Calculations on tetragonal CdGa2O4 (P-42m) (+2.4% isotropic strain within the (001) plane) with DFT-PBEsol yield a lowest optical phonon at the zone centre (negative if imaginary) of 89.61 cm⁻¹, a mean electronic relative permittivity of 4.035 and a long-wavelength refractive index (mean over directions) of 2.009. Calculations on rhombohedral Mg2Zn3S3Te2 (R3m) with revPBE0 yield a calculated smallest direct gap of 1.994 eV. With DFT (LDA), we obtain for CuAu-ordered CuAlSe2 (P-4m2) (+1.6% [110] uniaxial strain, lateral dimensions fixed) an energy relative to the unstrained cell of 1.245 meV/atom and a uniaxial stress, positive in tension of 1.231 GPa. In the lab, C2HgN2S2 (C2/m) shows a volume of 20.12 Å³/atom (diffraction). With r2SCAN+rVV10+SOC, we obtain for monoclinic C2HgN2S2 (C2/m) a volume of 19.1 Å³ per atom. With hybrid DFT (HSE06), we obtain for tetragonal CsRbCaH4 (I4mm) a calculated smallest direct gap of 4.196 eV. With SevenNet-0 (machine-learned potential), we obtain for rhombohedral PdAg2Sn4 (R-3m) a volume of 24.1 Å³ per atom. Calculations on rhombohedral Na7BiO6 (R3) with G0W0+BSE yield a binding energy of the lowest direct exciton of 1.323 eV and an energy of the lowest bright exciton of 2.664 eV. With DFT (r2SCAN), we obtain for Mg4ZnS5 (R-3m) a lowest optical phonon at the zone centre (negative if imaginary) of 71.95 cm⁻¹, a mean electronic relative permittivity of 5.426, a long-wavelength refractive index (mean over directions) of 2.329 and a birefringence (extraordinary less ordinary index) of -0.028. With DFT-PBEsol, we obtain for hexagonal GdNiAs (P63/mmc) a volume of 18.0 Å³ per atom. Calculations on hexagonal LuHBr2 (P63/mmc) with r2SCAN+D3(BJ) yield a calculated smallest direct gap of 4.162 eV. Calculations on cubic Ba2CuIn (Fm-3m) with hybrid DFT (HSE06) yield a lowest optical phonon at the zone centre (negative if imaginary) of 35.77 cm⁻¹. Calculations on monoclinic Ti4As4TeSe3 (C2) with DFT (r2SCAN) yield a mean distance from Te to its 4 nearest neighbours of 2.781 Å and a mean distance from Se to its 4 nearest neighbours of 2.702 Å. Calculations on TlSe-type InGaTe2 (I4/mcm) (at 2 GPa) with DFT-PBEsol (remark: without LO-TO splitting) yield a top optical phonon of 220 cm⁻¹. Calculations on CsK2I3 (P-3m1) with DFT-PBEsol yield an elastic Debye temperature of 115.0 K. With EAM (force field), we obtain for TiNiCuAl (F-43m) (+1% biaxial strain in the (001) plane, other dimensions held) an energy relative to the unstrained cell of 1.589 meV/atom and a mean in-plane stress, positive in tension of 1.651 GPa. Calculations on tetragonal V2Co2SiGe (P-4m2) with DFT-PBEsol yield a highest zone-centre vibration of the computed cell of 397.6 cm⁻¹ and an energy of mixing from VCoGe and VCoSi in the F-43m structure of 0.558 meV/atom. With hybrid DFT (HSE06), we obtain for trigonal SrBiAsO6 (P312) (biaxially strained by +2.4% in the (0001) plane, cell otherwise fixed) a calculated smallest direct gap of 3.013 eV, an energy relative to the unstrained cell of 16.80 meV/atom and a mean in-plane stress, positive in tension of 7.553 GPa. Calculations on trigonal TlMgGaCl6 (P312) with vdW-DF2 yield an energy of formation of -1.56 eV per atom. Calculations on hexagonal Mg5ZnO6 (P-6m2) (biaxially strained by +2% in the (11-20) plane, cell otherwise fixed) with TASK yield a calculated band gap of 4.33 eV. Calculations on monoclinic CoCu2Ni (C2/m) with PBEsol+DMFT yield a calculated band gap of 0.00 eV. With CHGNet 0.3.0 (machine-learned potential), we obtain for trigonal GaIn3As4 (P-3m1) (sheared by +3% between the [1-100] and [0001] axes) a lowest optical phonon at the zone centre (negative if imaginary) of -95.63 cm⁻¹. With PET-OMat-S (machine-learned potential), we obtain for rhombohedral Lu3S2 (R-3m) an elastic constant C44 of 57.98 GPa, a Poisson's ratio (Hill average) of 0.256, a longitudinal speed of sound in a polycrystal of 3.991 km/s, a transverse speed of sound in a polycrystal of 2.286 km/s and an elastic Debye temperature of 269.3 K. With DFT-PBEsol, we obtain for MgB2Se3S (Cm) a calculated band gap of 1.31 eV. With hybrid DFT (HSE06), we obtain for orthorhombic RuIr (Pmma) a volume of 13.6 Å³ per atom.